First-principles data

formula; space group; case; method; result; measured
LiFeCrOsO6; R3; -; DFT (r2SCAN); "maximum local magnetic moment 3.79 Bohr magnetons; magnetization 0.58 T; min(E_non-FM) − EFM 3 meV per magnetic atom"; -
Ti5ZnGa2; #140; -; DFT (r2SCAN); total magnetic moment per atom 0.0 μB per atom; -
vanadium oxydibromide; #44; -; r²SCAN+rVV10; "E(lowest collinear) − E(spin spiral) 0.0 meV per magnetic atom; magnitude of the spin-spiral wave vector q 0 ° per nm; angular deviation δθ from collinearity for the nearest twisted spin pair in the magnetic spiral 0.00 °; fractional lowering of the spin-twist energy by competing exchange 100 %"; -
Ba2Au; #225; -; DFT (r2SCAN); enthalpy of formation -0.5 eV per atom; -
MnCr2TcO6; #146; -; r²SCAN+U; calculated minimum vertical gap between the valence and conduction bands 1.45 eV; -
Fe2GeN3; #36; -; DFT (r2SCAN); "calculated density 5.53 g/cm^3; decomposition energy (negative if stable) 51 meV per atom; cohesive energy (E_coh) 4.70 eV per atom; Fermi-level density of states 0.28 per eV per atom"; -
thorium hexaboride; #221; -; DFT-PBE; volume 10 Å³ per atom; volume 9.94 Å³/atom (diffraction)
Sr2Ag3Bi3S8; #166; -; hybrid DFT (HSE06); calculated band gap Eg 1.3 eV; -
NiHf2Te2; #139; -; r²SCAN+rVV10; "calculated density 9.93 g/cm^3; decomposition energy (negative if stable) 251 meV per atom; cohesive energy (E_coh) 5.20 eV per atom; Fermi-level density of states 0.55 per eV per atom"; -
barium pernitride; #205; no spin; DFT-PBE; volume 20 Å³ per atom; BaN2 (C2/c): volume 18.39 Å³/atom (295 K, diffraction)
LaCrSe3; #62; -; DFT (r2SCAN); "maximum spin polarization of the current over all directions 0.0 %; maximal altermagnetic spin-splitting energy 0.00 eV; mean altermagnetic band splitting 0.000 eV; energy of the lowest non-altermagnetic order relative to the lowest altermagnetic order -1.6 meV per magnetic atom"; -
BaPb(BO3)2; #148; -; DFT (r2SCAN); calculated minimum vertical gap between the valence and conduction bands 3.00 eV; -
Sr2NbVO6; I4/m; element: V; PBEsol+U+V (U and V by linear response); largest magnetic moment on any atom calculated with PBEsol+U+V 1.50 Bohr magnetons; -
Nb3TeI7; #186; -; r²SCAN+rVV10; total magnetic moment per atom 0.0 μB per atom; -
CsRbPd2F6; Fm-3m; transition: Néel; r²SCAN linear response; "Weiss temperature from linear-response exchange parameters -1003 K; energy width of the spin-wave dispersion from a linear-response (LR) calculation 366 meV; spin-wave velocity vsw from linear-response theory 138.9 km/s"; -
VFeB2; #74; -; DFT (r2SCAN); total magnetic moment per atom 0.5 μB per atom; -
CsCl-type MgPd; -; -; the RPA on formation and cohesion (on PBEsol's orbitals); "cohesive energy in the random-phase approximation 3.20 eV per atom; E_f (RPA) -0.74 eV per atom"; -
SrAg2ZrSe4; #23; -; HSEsol; enthalpy of formation -1.1 eV per atom; -
Fr2Rb2OBr2; #139; -; the RPA on the volume (on PBEsol's orbitals); volume in the random-phase approximation 39.07 Å³ per atom; -
WNi4Os3; #187; -; DFT (r2SCAN); total magnetic moment per atom 0.3 μB per atom; -
TlPbSbO3; #2; -; r²SCAN+rVV10; enthalpy of formation -1.2 eV per atom; -
ScZr3Cl4; C2/m; -; r²SCAN+D4; enthalpy of formation -1.6 eV per atom; -
Rb2LiRhBr6; #225; -; HSE06 under pressure (with PBEsol's cells and pressures); "HSE06 bandgap deformation potential dE_g/dlnV 0.65 eV; HSE06 volume deformation potential of the minimum direct band gap 0.57 eV"; -
TiIr; P4/mmm; -; DFT-PBE; total magnetic moment per atom 0.0 μB per atom; -